At the PBE0+D3(BJ)-ATM level, LuNaSSe (I4₁md) shows a calculated minimum direct band gap of 3.579 eV.
According to DFT (LDA), SnSi3Ge4 (Cm) (-0.8% biaxial strain in the (001) plane) (remark: doubtful: the gap is so narrow that the bands may be crossed or inverted) has a calculated minimum direct band gap of 0.156 eV.
At the HSE06@PBE level, ordered Mo₀.₅W₀.₅O₃ (P4/mmm) (+1.5% biaxial strain in the (001) plane, other dimensions held) shows a calculated minimum direct band gap of 1.718 eV.
At the GW (G0W0 from PBE) level, ordered Mg₀.₇₅Zn₀.₂₅O (Pmmm) (-2% uniaxial strain along [100]) shows a calculated minimum direct band gap of 5.733 eV.
At the DFT (LDA) level, ordered Zr₀.₇₅Ti₀.₂₅S₂ (Amm2) shows a calculated minimum direct band gap of 0.443 eV.
At the HSE06@PBE level, KY₃S₃TeSe (P6̄) shows a calculated minimum direct band gap of 1.835 eV.
At the DFT-PBE level, anatase TiO2 (I41/amd) (at 6 GPa) shows a calculated minimum direct band gap of 2.466 eV. Experiment gives TiO2 (anatase, I41/amd) at ambient pressure a smallest direct gap of 3.98 eV (experiment quoted from earlier work).
At the PBE0 level, wurtzite CdS (P6₃mc) shows a calculated minimum direct band gap of 2.817 eV. Experiment gives it a band gap of 2.42 eV.
According to HSEsol, zircon-type LuVO₄ (+3% uniaxial strain along [001]) has a calculated minimum direct band gap of 4.250 eV. As measured, unstrained LuVO4 (I41/amd) has a band gap of 3.8 eV (single crystal).
According to HSE06@PBE, KLiH₂O₂ (Pm) (-2% biaxial strain in the (100) plane) has a calculated minimum direct band gap of 4.792 eV.
At the HSE06@PBE level, ordered AlP₀.₂₅As₀.₇₅ (Pmm2) (+3% biaxial strain in the (001) plane, other dimensions held) shows a calculated minimum direct band gap of 2.010 eV.
At the PBEsol+D3(BJ) level, Cd₂Hg₂Cl₃I₅ (Pmm2) (+3% biaxial strain in the (001) plane) shows a calculated minimum direct band gap of 1.058 eV.
According to DFT-PBE, YScGaN₃ (P3m1) (+0.75% biaxial strain in the (0001) plane) has a calculated minimum direct band gap of 1.863 eV.
At the HSE06@PBE level, orthorhombic MgSiN₂ (Pna2₁) (+3% uniaxial strain along [100], other dimensions held) shows a calculated minimum direct band gap of 5.643 eV. Measurements on MgSiN2 (Pna21) find a smallest direct gap of 6.35 eV (film, optical transmittance).
According to AM05, LiNbO₃ (C2/m) has a calculated minimum direct band gap of 3.771 eV. As measured, LiNbO3 (R3c) has a smallest direct gap of 3.8 eV (single crystal, optical absorption).
According to GLLB-SC, HfZrO4 (I-4m2) has a calculated minimum direct band gap of 7.467 eV.